DFT results

Na3AsSe3 [P213]
functional: mBJ
calculated lowest direct bandgap: 2.720 eV

wurtzite gallium antimonide [P6_3mc]
functional: PET-OMAD-S (machine-learned potential)
GH: 26.39 GPa
Young's modulus (Voigt–Reuss–Hill average): 66.85 GPa
stiffness matrix element C11: 85.11 GPa
stiffness matrix element C12: 34.04 GPa
stiffness matrix element C13: 22.77 GPa
stiffness matrix element C33: 99.86 GPa
observed: GaSb (F-43m): shear modulus 34.2 GPa (isotropic average of measured elastic constants); GaSb (sphalerite, F-43m): Young's modulus 76 GPa

Re2AlB2 [Cmmm], in the unit cell of Mn2AlB2
functional: DFT-PBEsol
DOS near EF (about ±0.2 eV): 0.256 states/eV per atom

B2 MgLa [Pm-3m], -1% biaxial strain in the (001) plane
functional: PET-OMAD-S (machine-learned potential)
remark: without LO-TO splitting
highest optical phonon frequency at Γ: 193 cm^-1

InCu3O2 [R-3m], 7.5 GPa
functional: PET-OMat-S (machine-learned potential)
volume per atom: 14.5 Å3/atom

Pd3PtGe2Si2 [Pm], +1% [100] uniaxial strain
functional: DFT-PBEsol
distance from Ge to its farthest first-shell neighbor: 2.907 Å
average transverse strain: -0.398 %

ScNbSi2 [Pmc2_1], (001) biaxial strain, ε∥ = -1.5%, ε⊥ = 0
functional: DFT-PBE
nearest-neighbor distance averaged over all atoms: 2.518 Å
minimum distance from Si to its nearest neighbors: 2.399 Å
distance from Si to its farthest first-shell neighbor: 2.829 Å

MoSeTe, sheet
functional: HSE06@PBE
remark: doubtful
E_vac − E_CBM: 3.76 eV

Nb3VO8 [Cmmm]
functional: DFT-r2SCAN
unit cell dimension a: 6.707 Å
b lattice parameter: 6.769 Å
c lattice constant: 6.070 Å
mass density: 5.516 g/cm^3
nearest-neighbor distance averaged over all atoms: 2.000 Å

ordered WTaS2.5Se1.5 [P3m1]
functional: PBE+D3(BJ)
mass density: 8.217 g/cm^3
nearest-neighbor distance averaged over all atoms: 2.479 Å
unit cell dimension a: 3.275 Å
c lattice constant: 24.52 Å
mean distance d_avg of the 6 nearest atoms from the Ta site: 2.462 Å

Pb3SSe2 [C2/m], +1.2% biaxial strain in the (001) plane
functional: DFT (LDA)
volume per atom: 26.5 Å3/atom

NaAsF4 [Cmmm]
functional: PET-MAD-S 1.6 (machine-learned potential)
bulk modulus B0: 49 GPa

CuZn5O6 [P3m1]
functional: DFT-PBE
volume per atom: 12.3 Å3/atom

PtNi3Zn4 [R3]
functional: WC
DOS near EF (about ±0.2 eV): 0.492 states/eV per atom

wurtzite magnesium telluride [P6_3mc], (11-20) biaxial strain, ε∥ = +2.4%, ε⊥ = 0
functional: DFT-PBE
lowest q = 0 optical phonon frequency ν_opt (minus sign if imaginary): 42.35 cm^-1
orientationally averaged electronic relative permittivity εr,∞: 5.491
mean long-wavelength refractive index: 2.343

PdNi3Si4 [Pm], +1% biaxial strain parallel to (100)
functional: DFT-PBE
DOS near EF (about ±0.2 eV): 0.324 states/eV per atom
average of the two in-plane principal stresses (tension taken as positive): 1.878 GPa

MoP2 [C2/m], +1.5% biaxial strain in the (001) plane
functional: DFT-PBE
volume per atom: 15.1 Å3/atom

ordered MoSe1.5Te0.5 [P3m1], (0001) biaxial strain, ε∥ = +1.5%, ε⊥ = 0
functional: GW (G₀W₀@PBE)
remark: doubtful
calculated bandgap energy: 0.81 eV
observed: MoSe1.5Te0.5 (alloy, P63/mmc): optical gap 1.42 eV (1 layer, photoluminescence peak)

PdCu3InBi [P-6m2], 2 GPa
functional: DFT-r2SCAN
change in cell volume: -1.999 %

CoNiSi2 [Pmm2]
functional: DFT-r2SCAN
remark: doubtful: it includes the strain energy of another functional's geometry
heat of formation: -0.38 eV atom⁻¹

ordered Cd0.75Zn0.25Te [Cm], -1.5% biaxial strain parallel to (001)
functional: DFT-PBEsol
calculated lowest direct bandgap: 0.707 eV

ordered Hf0.5Zr0.5O2 [P-4m2], +3.6% biaxial strain parallel to (001)
functional: GW (G₀W₀@PBE)
calculated lowest direct bandgap: 5.126 eV

Nb3W2Si3 [P6_3/mcm], in the unit cell of Zr3W2Si3
functional: DFT-PBEsol
DOS near EF (about ±0.4 eV): 0.764 states/eV per atom

ordered YSc0.5In0.5N2 [P2/m]
functional: DFT-PBEsol
hole effective mass mh* harmonically averaged over directions: 0.396 m_e
GH: 110.6 GPa
Young's modulus (Voigt–Reuss–Hill average): 275.3 GPa
Voigt-Reuss-Hill Poisson ratio ν_VRH: 0.245
longitudinal wave speed cL in a polycrystal: 7.241 km s⁻¹